Calculated properties

Within DFT (PBEsol), Fe4Ir3Ni in I4/mmm (remark: not the ground state) is found to have a unit-cell parameter a of 3.679 angstrom, a c of 14.35 angstrom, a ρ of 14.69 g/cm^3 and a ⟨d_NN⟩ of 2.557 angstrom.
TlPdSr in P6̄2m, no. 189 was studied in r2SCAN meta-GGA, where its bulk modulus K equals 55 GPa.
Mn₂ScBa₃O₉ in P3̄m1, no. 164 was studied in CHGNet 0.3.0 (machine-learned potential) (remark: not the ground state), where its bulk modulus K equals 116 GPa.
Within r2SCAN meta-GGA, AgRaSCl in P4/nmm, no. 129 is found to have a m_h* (harmonic average over directions) of 1.519 m_e, a G_Hill of 14.54 GPa, an aggregate Young's modulus Y (VRH) of 39.05 GPa, an elastic constant C11 of 58.82 GPa and an elastic constant C12 of 29.45 GPa.
Pb₅Cu₄Y₂ in I4/mmm, no. 139 was studied in r2SCAN+rVV10, where its volume per atom equals 22 Å³ per atom.
Within PET-MAD-S 1.6 (machine-learned potential), FeSi-type AlPt (-1.6% uniaxial strain along [001]) is found to have a volume per atom of 14 Å³ per atom.
Bi₂SnCd in Fm3̄m, no. 225 was studied in DFT (PBEsol), where its volume per atom equals 28 Å³ per atom.
SnTi₂S₃Se₃ in P3m1, no. 156 (-1.5% uniaxial strain along [1-100]) was studied in LAK (remark: doubtful: differences from other cells or methods may come from unequal k-meshes, smearings or other settings), where its density of states within about 0.2 eV of the Fermi energy equals 0.121 states/eV per atom.
GaInCu₂O₄ in R3̄m, no. 166 was studied in HSE06 hybrid DFT, where its elastic constant C33 equals 415.9 GPa, its elastic constant C44 equals 23.10 GPa, its Poisson's ratio (Hill) equals 0.360, its longitudinal acoustic velocity (polycrystalline average) equals 5.779 km s⁻¹, its isotropic aggregate V_S equals 2.700 km s⁻¹ and its θ_D^el equals 391.5 K.
Within MGGAC, Cr₂KF₇ in Cmmm, no. 65 (on the lattice of KTi2F7) is found to have a magnetic moment per atom of 0.6 μB/atom.
Ni₇PdSi₈ in Cm, no. 8 (+1% biaxial strain in the (010) plane) was studied in r2SCAN meta-GGA, where its volume per atom equals 12 Å³ per atom.
Within r2SCAN meta-GGA, Pb₅S₂SeTe₂ in I4mm, no. 107 (+1.6% biaxial strain in the (110) plane) is found to have a volume per atom of 32 Å³ per atom.
W₄HfSi₃C₈ in P3m1, no. 156 (+3% biaxial strain in the (0001) plane) was studied in HSE06 hybrid DFT, where its density of states within about 0.4 eV of the Fermi energy equals 0.337 states/eV per atom.
Within HSE06 hybrid DFT, NiVSi in P6₃/mmc, no. 194 is found to have a calculated bandgap of 0.0 eV.
Within PBEsol+DMFT, FeRh4Si2 in R-3m is found to have a highest long-lived on-site d-electron moment in the paramagnetic (PM) phase of 2.798 μ_B and a max. d-shell μ_inst of 2.954 μ_B.
PbCd₂ in Fm3̄m, no. 225 (on the lattice of Mg2Pb) was studied in DFT (PBEsol), where its lowest optical-branch frequency at the BZ center (negative for an imaginary mode) equals 87.74 cm-1.
SnCdNa₂Cl₆ in R3, no. 146 was studied in GW (G0W0 from HSE06), where its calculated bandgap equals 4.9 eV.
Within DFT-LDA, AgIr₃Ti₈ in P4/mmm, no. 123 is found to have a calculated bandgap of 0.0 eV.
Within DFT (PBEsol), Ga₂Ti₅ZrO₂ in Amm2, no. 38 is found to have a bulk modulus K of 162 GPa.
In₃Pd₄Sb in Cmmm, no. 65 was studied in r2SCAN meta-GGA (remark: doubtful), where its density of states within about 0.2 eV of the Fermi energy equals 0.437 states/eV per atom.
Within DFT (PBEsol), ZnMnSrAs in P4/nmm, no. 129 (remark: without LO-TO splitting) is found to have a highest optical phonon frequency at Γ of 312 cm-1.
ordered Cd₀.₃₇₅Hg₀.₆₂₅O in P1, no. 1 (at 2 GPa) was studied in PET-OMat-S+D3(BJ) (machine-learned potential), where its volume per atom equals 15 Å³ per atom.
Within PET-OMAD-S+D3(BJ) (machine-learned potential), BiSnSe₃ in R3̄, no. 148 is found to have a volume per atom of 27 Å³ per atom.
C₄H₅BrN₂O in P1̄, no. 2 (-2% biaxial strain in the (001) plane) was studied in HSE06+D3, where its volume per atom equals 11 Å³ per atom. Measurements on unstrained C4H5BrN2O (P-1) find a volume of 11.53 Å³/atom (293 K, diffraction).
Cu₂MgSiS₂TeSe in Cm, no. 8 (Cm order with 67% unlike pairs) was studied in HSE06 hybrid DFT, where its calculated bandgap equals 2.0 eV.
Within HSE06+D3(BJ), ReV₂S₆ in Cm, no. 8 is found to have a ΔE_f of -1.0 eV per atom.
Within r2SCAN+D3(BJ), In2Se3S2 in Cm is found to have a volume per atom of 26 Å³ per atom.
Within GFN1-xTB (tight binding), PtRu₉ in P6̄m2, no. 187 (remark: without LO-TO splitting) is found to have a highest optical phonon frequency at Γ of 230 cm-1.
ordered Mg₀.₅Zn₀.₅O in R3̄m, no. 166 was studied in DFT-LDA, where its ΔE_f equals -2.2 eV per atom.
Within DFT (PBEsol), Mn₂CaCs₂Te₄ in C2/m, no. 12 (remark: not the ground state) is found to have a volume per atom of 35 Å³ per atom.
Within GW (G0W0 from HSE06), TiZrHf₂O₈ in C2/m, no. 12 (+1% biaxial strain in the (001) plane) is found to have a calculated bandgap of 4.6 eV.
Pb₃BaS₄ in P4/mmm, no. 123 was studied in AM05, where its volume per atom equals 28 Å³ per atom.